D023 MnPd3 [I4/mmm], (0 0 1)-oriented surface
functional: RPA, on RPBE's structures
hydrogen adsorption energy in the random phase approximation: -0.40 eV

ordered Mg0.25Zn0.75O [P-43m]
functional: HSE06
theoretical Eg^dir: 3.06 eV
expt.: Mg0.25Zn0.75O (alloy, P63mc): band gap = 3.83 eV (film, optical absorption)

In24As7PO56 [C2]
functional: r2SCAN
mean atomic volume: 11.3 Å³/atom

La2Al7 [P-3m1]
functional: r2SCAN
enthalpy of formation: -0.40 eV per atom

LiBiSi2O6 [C2/c], (1 0 0)-oriented surface
functional: r2SCAN
surface energy per unit area: 0.61 J m⁻²

Nb2CuSi2 [Immm], (1 2 1)-oriented surface
functional: RPBE
remark: on (121), O next to Nb, H to Cu and Nb
dissociative adsorption barrier of gas-phase H2O (RPBE): 0.03 eV
RPBE activation energy for H2O* dissociation: 0.64 eV
RPBE transition-state energy for H2O dissociation: 0.03 eV
RPBE dissociative adsorption energy of H2O (adjacent fragments): -0.83 eV

Dy3NSe3 [Pnma]
functional: r²SCAN+D4
mass per unit volume: 7.67 g/cc
energy relative to competing phases: 6 meV per atom

ordered Mg0.75Cd0.25S [P-43m]
functional: r²SCAN+rVV10
theoretical band-gap energy: 3.27 eV

Mg2ZnN2 [I4/mmm]
functional: r2SCAN
mean atomic volume: 11.9 Å³/atom

Cu2TeCl2 [P-1]
functional: r²SCAN+rVV10
magnetic moment: 0.00 μ_B/atom

TiWC2 [R-3m]
functional: r2SCAN
enthalpy of formation: -0.50 eV per atom

calcite-type titanium(III) borate
functional: r²SCAN+rVV10
enthalpy of formation: -2.91 eV per atom

Zn3TeS2 [Cc], Cl on S's site
functional: the study of a defect (r²SCAN, against HSE06's band edges)
ΔHf of the defect at EF = E_VBM + Eg/2 in its most favorable growth limit: 0.38 eV

K6CdO4 [P6_3mc]
functional: DD-RSH-CAM with spin-orbit coupling
theoretical band-gap energy: 4.80 eV

Bi2MgMnO6 [P21/c]
functional: r2SCAN
bulk modulus B: 126 GPa

ordered W0.75Mo0.25Se2 [P-6m2]
functional: r²SCAN+rVV10
magnetic moment: 0.00 μ_B/atom

NiAs-type PtSn [P63/mmc], neutral Pt vacancy
functional: r²SCAN with the RPA's correction
RPA-corrected E_f(V_Pt): 1.67 eV

Th5Pb3 [P6_3/mcm]
functional: r2SCAN
magnetic moment: 0.00 μ_B/atom

NbMo3B4 [Amm2]
functional: r2SCAN
shear modulus μ: 204 GPa
modulus of elasticity: 501 GPa

Mn2Fe4GeSi [R-3m], (11-20) surface
functional: r2SCAN
surface energy per unit area: 1.88 J m⁻²

D0a TaNi3, (0 1 0)-oriented surface, non-spin-polarized
functional: r2SCAN
vacuum work function: 4.89 eV

BaSrCuSi [Amm2], elements: metals
functional: r2SCAN
lowest formation energy of an AB + BA antisite defect pair: -0.20 eV

KLaCuTe4 [P4/nmm]
functional: r²SCAN+rVV10
mass per unit volume: 5.96 g/cc
energy relative to competing phases: 4 meV per atom
cohesive energy of the solid: 3.80 eV per atom
DOS at the Fermi level: 0.36 per eV per atom

Ta2Nb3C4 [C2/m]
functional: PBEsol
bulk modulus B: 269 GPa